Computed values

| compound | symmetry | observed | functional | result |
|---|---|---|---|---|
| Tl | P63/mmc | a = 3.46, c = 5.52 Å (hcp, 298 K) | HSE06+D3 | unit cell dimension a 3.450 angstrom; unit cell dimension c 5.375 angstrom |
| α-SrSiO₃ | - | a = 12.305, b = 7.129, c = 10.861 Å (single crystal, single-crystal diffraction, on the paper's own axes) | DFT (LDA) | unit cell dimension a 12.141 angstrom; b-axis lattice constant 7.029 angstrom; unit cell dimension c 10.741 angstrom; unit-cell angle β 111.60 ° |
| YbB₆ | No. 221 | a = 4.16 Å (cubic) | r2SCANh | unit cell dimension a 4.117 angstrom |
| Na2Be4(B2O5)(BO3)2 | P1 | - | DFT-PBEsol | unit cell dimension a 8.857 angstrom; b-axis lattice constant 12.785 angstrom; unit cell dimension c 15.277 angstrom; unit-cell angle β 89.98 °; interaxial angle gamma 69.64 ° |
| calcite-type CdCO₃ | - | a = 4.92, c = 16.298 Å (calcite type (otavite), 299 K, X-ray diffraction) | optB88-vdW | unit cell dimension a 4.988 angstrom; unit cell dimension c 16.240 angstrom |
| ZrGeTe4 | Cmc21 | a = 3.986, b = 15.95, c = 11.021 Å (orthorhombic layered, single crystal XRD, on the paper's own axes) | DFT-PBE | unit cell dimension a 4.028 angstrom; b-axis lattice constant 17.232 angstrom; unit cell dimension c 11.132 angstrom |
| SeO2 | P42/mbc | a = 8.35 Å (tetragonal) | LAK | unit cell dimension a 8.510 angstrom; unit cell dimension c 5.129 angstrom |
| LaOs4Sb12 | Im-3 | a = 9.303 Å (filled skutterudite) | optB86b-vdW | unit cell dimension a 9.377 angstrom |
| calcite-type GaBO3 | R-3c | a = 4.571, c = 14.192 Å (single crystal, 293 K, single-crystal X-ray diffraction) | DFT-PBEsol | unit cell dimension a 4.585 angstrom; unit cell dimension c 14.177 angstrom |
| InMnNi₂ | No. 225 | a = 6.069 Å (L21, 298 K) | MS2 | unit cell dimension a 5.998 angstrom |
| Nb₂K₄S₁₁ | No. 29 | a = 13.107, b = 7.471, c = 17.966 Å (293 K, diffraction, on the paper's own axes) | DFT-PBEsol | unit cell dimension a 13.144 angstrom; b-axis lattice constant 7.424 angstrom; unit cell dimension c 17.784 angstrom |
| perite BiPbO₂Cl | - | a = 5.627, b = 12.425, c = 5.575 Å (diffraction, on the paper's own axes) | r2SCAN+D3 | unit cell dimension a 5.624 angstrom; b-axis lattice constant 12.343 angstrom; unit cell dimension c 5.572 angstrom |
| CsH₂PO₄ | No. 11 | a = 7.907, b = 6.388, c = 4.888 Å (monoclinic, paraelectric room-temperature phase, 300 K, powder X-ray diffraction, on the paper's own axes) | AM05 | unit cell dimension a 4.909 angstrom; b-axis lattice constant 6.409 angstrom; unit cell dimension c 8.199 angstrom; unit-cell angle β 110.29 ° |
| alpha-AuTi | - | a = 3.33 Å (TiCu type (B11), room-temperature phase) | LAK | unit cell dimension a 3.356 angstrom; unit cell dimension c 6.254 angstrom |
| Cr₂S₃O₁₂ | No. 148 | a = 8.124, c = 21.944 Å (diffraction) | LAK | unit cell dimension a 8.148 angstrom; unit cell dimension c 22.133 angstrom |
| Sn₄As₃ | No. 166 | a = 4.09, c = 36.06 Å (laitakarite type) | vdW-DF2 | unit cell dimension a 4.320 angstrom; unit cell dimension c 39.584 angstrom |
| MgCr2O4 | Fd-3m | a = 8.338 Å (spinel, 298 K) | optB88-vdW | unit cell dimension a 8.361 angstrom |
| Heusler Rh2CuSn | Fm-3m | a = 6.146 Å (Heusler) | vdW-DF3-opt2 | unit cell dimension a 6.171 angstrom |
| 1T-SnSe2 | P-3m1 | a = 3.808, c = 6.129 Å (powder X-ray diffraction) | r2SCAN+rVV10 | unit cell dimension a 3.825 angstrom; unit cell dimension c 6.232 angstrom |
| BaNaP₃O₉ | No. 19 | a = 5.785, b = 11.055, c = 12.278 Å (diffraction, on the paper's own axes) | DFT (r2SCAN) | unit cell dimension a 5.773 angstrom; b-axis lattice constant 11.090 angstrom; unit cell dimension c 12.320 angstrom |
| rock-salt LaSb | Fm-3m | a = 6.501 Å | optB88-vdW | unit cell dimension a 6.537 angstrom |
| CuLaOS | No. 129 | a = 3.999, c = 8.53 Å (X-ray diffraction) | PBE+D3 | unit cell dimension a 3.954 angstrom; unit cell dimension c 8.388 angstrom |
| cubic TiBaO₃ | No. 221 | a = 4.01 Å (cubic, above 120 C) | DFT (LDA) | unit cell dimension a 3.935 angstrom |
| B2 CsCl | - | a = 4.11 Å (CsCl type, 298 K) | r2SCAN-L | unit cell dimension a 4.118 angstrom |